Compound & Space group & Case & experiment & Functional & Remark & Result \\
\hline
tetragonal hafnium vanadium germanide (HfVGe) & P4/nmm & - & - & hybrid DFT (HSE06) & - & volume 16.4 Å^3/atom \\
orthorhombic potassium lithium antimonide (KLi$_2$Sb) & Pmmn & - & - & PET-OMAD-S+D3(BJ) (machine-learned potential) & - & volume 24.2 Å^3/atom \\
monoclinic Sb$_4$Se$_4$Br$_3$Cl & Cm & - & - & TASK & - & calculated bandgap 1.61 eV \\
tetragonal ruthenium zinc silicide (Ru$_3$ZnSi$_2$) & P4/mmm & - & - & hybrid DFT (HSE06) & - & volume 12.6 Å^3/atom \\
hexagonal AlCu intermetallic & P6/mmm & +2.4% uniaxial deformation along [1$\bar{1}$00] & - & hybrid DFT (HSE06) & doubtful: differences from other cells or methods may come from unequal k-meshes, smearings or other settings; without LO-TO splitting & highest phonon wavenumber at q = 0 (without LO–TO splitting) 343 1/cm \\
ZrMo2O8 & Pmn21 & +2% uniaxial strain along [001] & unstrained ZrMo2O8 (Pmn21): volume = 17.87 Å³/atom (diffraction) & PET-MAD-S 1.6 (machine-learned potential) & - & volume 18.2 Å^3/atom \\
cubic CuGaSn intermetallic & F$\bar{4}$3m & - & - & DFT (r2SCAN) & - & volume 19.0 Å^3/atom \\
CoNiCuIn & Pmmm & - & - & DFT (r2SCAN) & - & density of electronic states g(E) within roughly 0.4 eV on either side of the Fermi level 0.470 states/eV per atom; near-E$_F$ spin polarization -17.43 %; Γ-point frequency of the computational cell's topmost phonon branch 260.2 1/cm; largest local magnetic moment (spin contribution) 1.768 μ_B \\
MgZrSiO5 & Cc & - & - & DFT (PBEsol) & - & lowest optical phonon frequency at Γ (imaginary shown as negative) 94.09 1/cm; mean clamped-ion dielectric constant 3.546; direction-averaged n(0) 1.883 \\
Fe2P-type Pt$_2$Ge & P$\bar{6}$2m & - & - & r2SCAN+rVV10 & - & density of electronic states g(E) within roughly 0.4 eV on either side of the Fermi level 0.222 states/eV per atom \\
tetragonal hafnium titanium carbide (Hf$_2$TiC$_3$) & I4/mmm & - & - & WC & doubtful: it includes the strain energy of another functional's geometry & E$_{form}$ -0.94 eV/atom \\
tetragonal CaMgSi$_2$N$_4$ & I$\bar{4}$ & - & - & DFT (PBEsol) & doubtful & hole eff. mass (directional harmonic avg.) 1.863 m_e \\